First-principles data

HSE run on AgGaSSe in I212121 finished: computed electronic band gap = 1.87 eV [expt.: AgGaSSe (alloy, I-42d): band gap = 2.33 eV (nanostructure, UV-vis absorption edge extrapolation)]
r²SCAN run on BaPdAlSi2 in I-4m2, on the lattice of CaPdAlSi2 finished: average nearest-neighbor distance ⟨d_NN⟩ = 2.605 Å, mean distance between the barium site and the 16 closest atoms = 3.235 Å
r²SCAN run on Mg4NiRh in Cmmm, -3% biaxial strain in the (010) plane finished: wavenumber of the lowest-lying optical phonon at the Brillouin zone centre (negative if imaginary) = 138.2 1/cm
r²SCAN run on monoclinic Na₃CrMo₂O₆ in C2/m (remark: not the ground state) finished: V/N = 10.3 A^3/atom
HSE run on hexagonal ScAlCO in P6₃mc, -1.6% uniaxial strain along [1-100] finished: computed minimum vertical band gap = 3.407 eV
GGA-PBEsol run on tetragonal Cs₂SnCl₃I in I4mm finished: computed minimum vertical band gap = 1.339 eV
GGA-PBEsol run on trigonal Ga₄B₂As₃Sb₃ in P3m1, +0.5% biaxial strain in the (0001) plane finished: strain energy E_s = 0.455 meV/atom, average in-plane stress (tensile positive) = 0.666 GPa
GLLB-SC run on orthorhombic SrCaMgAsP in Cmc2₁ finished: electron effective mass = 0.38 mₑ
rSCAN run on orthorhombic ordered AlP₀.₅As₀.₂₅Sb₀.₂₅ in Amm2, +0.75% biaxial strain in the (001) plane finished: strain energy E_s = 0.935 meV/atom, average in-plane stress (tensile positive) = 0.881 GPa
HSE run on orthorhombic chromium tetraboride in Immm, +1.6% uniaxial strain along [100] (remark: without LO-TO splitting) finished: maximum zone-center phonon frequency (no LO-TO splitting) = 992 1/cm
LC-ωPBE run on tetragonal LuSb₂O₄Cl in P4/mmm, +2.4% biaxial strain in the (100) plane finished: computed electronic band gap = 6.41 eV
r²SCAN run on orthorhombic Ti₃InO in Cmmm finished: formation energy = -1.23 eV per atom